DFT results

Formula & Space group & Functional & Calculated minimum direct band gap [eV] & experimental value \\
\hline
Li2TlAsI6 & R-3 & r2SCAN & 2.195 & - \\
InGaN2 & P3m1 & GW (G₀W₀@PBEsol) & 1.058 & In0.5Ga0.5N (alloy, wurtzite, P63mc): band gap 1.75 eV (film, 295 K, optical absorption) \\
CdPb$_3$SSe$_3$ & Imm2 & HSE12 & 1.751 & - \\
AgF$_6$GaRb$_2$ & P-3m1 & HSE06 & 5.040 & - \\